First-principles data

- MgPd₃ (P6₃/mmc): PET-OMat-S (machine-learned potential) C44 27.44 GPa, νH 0.396, longitudinal sound speed in the polycrystalline material 4.260 km/s, S-wave velocity of the polycrystalline material 1.767 km/s, θD from elastic constants 237.9 K
- ZnIrH₆ (R3̄): PBEsol DOS within ~0.2 eV of EF 0.136 states/eV per atom
- MnFe3B4 (C2/c): MS-B86bl (remark: doubtful: it includes the strain energy of another functional's geometry) configurational energy (Pmm2 ordering taken as zero) 4.869 meV atom⁻¹
- Mg5ZnS4Te2 (P3m1): PBEsol calculated band-gap energy 0.70 eV
- Ru₂Ag₂Co (R3m), spins up-up-down: WC calculated band-gap energy 0.00 eV
- Sr₂CuO₂ClBr (I4mm): PBEsol formation energy from the elements -2.12 eV per atom
- NbPd2 (Immm): PBEsol unit-cell parameter a 2.805 Å, cell length b 3.906 Å, c-axis lattice parameter 8.344 Å, crystal density 11.11 g/cc, mean nearest-neighbour distance 2.775 Å
- W₃Se₄STe (Cm), at 1 GPa: optPBE-vdW calculated band-gap energy 0.95 eV
- In₅H₉ (I4mm): HSE06+D3(BJ) calculated band-gap energy 0.00 eV
- PbMgAsO₄F (C2/c), on the lattice of CaMgAsO4F: PBEsol (remark: doubtful) electron band mass 1.03 m₀
- Hf₃B₂ (P4/mbm): PBEsol bulk modulus 172 GPa
- ZrHf4Co (P4/mmm), +2.4% uniaxial strain along [001], other dimensions held: r2SCAN DOS within ~0.2 eV of EF 1.075 states/eV per atom, strain-induced change in total energy 4.528 meV atom⁻¹, longitudinal stress in uniaxial tension (+) or compression (−) 3.048 GPa
- RuAl₂ (Cmcm): r2SCAN DOS within ~0.2 eV of EF 0.327 states/eV per atom, isotropic shear modulus μ (Hill approximation) 101.1 GPa, E_VRH 255.4 GPa, energy relative to the Fddd phase 84.80 meV atom⁻¹, νH 0.263, longitudinal sound speed in the polycrystalline material 7.101 km/s
- BaAg2GeSSe3 (Cm): SevenNet-0 (machine-learned potential) formation energy from the elements -0.76 eV per atom
- W6Ni7 (R-3m), +1.5% biaxial strain in the (0001) plane: MEAM (force field) cell volume per atom 13.0 Å³/atom
- CsCl-type CoSi (Pm3̄m), spins ferromagnetic: PBEsol formation energy from the elements -0.50 eV per atom; vs measured: CoSi (P213): formation enthalpy -0.52 eV/atom (298 K)
- UPTe (P4/nmm): N12 C44 13.86 GPa, maximum local spin moment 1.638 Bohr magnetons; vs measured: UPTe (I4/mmm): ordered moment 1.44 μB (for U, 4.2 K, neutron powder diffraction)
- Fe₂CoPd (I4/mmm): PBEsol local orbital moment on the most magnetic species 0.059 Bohr magnetons
- PbCdS₂ (I4̄2d): SCAN (remark: doubtful: it includes the strain energy of another functional's geometry) formation energy from the elements -0.56 eV per atom
- NaSe (Cmce): LDA (remark: doubtful: it relaxed to a cell whose proportions differ from the given one's by over 8%) hole effective mass (harmonic mean over directions) 0.276 m₀, isotropic shear modulus μ (Hill approximation) 13.72 GPa, E_VRH 35.86 GPa, νH 0.306, longitudinal sound speed in the polycrystalline material 3.526 km/s
- SrN₆ (P2₁/m), +0.5% uniaxial strain along [100]: r2SCAN calculated minimum direct energy gap 4.300 eV
- BaFeSO₆ (P312): PBEsol net spin moment 0.22 μB per atom
- TaW₅Mo₄ (P4/mmm): r2SCAN (remark: doubtful: two programs disagree under PBEsol) refractive index n (λ = 589 nm) 3.619, k (589 nm) 3.568, k (193 nm) 3.403
- akimotoite (MgSiO3) (R-3), -1.5% biaxial strain in the (11-20) plane: PET-OMAD-S+D3(BJ) (machine-learned potential) strain-induced change in total energy 5.274 meV atom⁻¹, average in-plane stress (tensile positive) -6.654 GPa
- PtAu₁₅ (P6̄m2): r2SCAN cell volume per atom 17.4 Å³/atom
- ScTiP2 (R-3m): PBEsol DOS within ~0.2 eV of EF 0.506 states/eV per atom, average electron speed at the Fermi level 4.374 10⁵ m/s, isotropic shear modulus μ (Hill approximation) 76.24 GPa, E_VRH 190.0 GPa, C11 220.6 GPa, C12 62.36 GPa
- CuInBr₄ (C2/m), -1.2% biaxial strain in the (100) plane: LDA average in-plane stress (tensile positive) -0.936 GPa
- CrMoF₆ (R3̄): PBEsol cell volume per atom 12.6 Å³/atom
- C₃H₁₂AlN (R3m), +3.6% biaxial strain in the (11-20) plane, other dimensions held: v2-sregTM (remark: doubtful) hole effective mass (harmonic mean over directions) 3.858 m₀
- SeO2Cl2 (Fdd2): r2SCAN0 calculated band-gap energy 4.99 eV
- Cu₇Pb (I4/mmm): r2SCAN formation energy from the elements 0.15 eV per atom
- Fe₂Ni₇ (P6̄2m), +1.2% biaxial strain in the (10-10) plane: PET-OMat-S (machine-learned potential) cell volume per atom 11.2 Å³/atom